Computed values

[DFT (PBE)] RuNiSi4 [#166], at 3 GPa: volume = 14.1 Å³ per atom
[DFT (PBEsol)] Cs2PbSnBr6 [#225]: volume = 39.3 Å³ per atom
[SevenNet-l3i5 (machine-learned potential)] Li2TaNbS6 [R3]: volume = 19.5 Å³ per atom
[PET-OMat-S (machine-learned potential)] FeSb2 [#58], started as Pnn2: volume = 20.4 Å³ per atom [measured: volume = 20.32 Å³/atom (diffraction)]
[DFT (r2SCAN)] PdNiSi [#216]: volume = 14.2 Å³ per atom
[PET-OMAD-S (machine-learned potential)] HfZr3O8 [C2/m]: volume = 10.7 Å³ per atom
[MACE-MPA-0 (machine-learned potential)] TiBiAl2O6 [P4/mmm]: volume = 10.4 Å³ per atom
[CHGNet 0.3.0 (machine-learned potential)] bcc As: volume = 19.2 Å³ per atom [measured: As (R-3m): volume = 21.33 Å³/atom (78 K, diffraction)]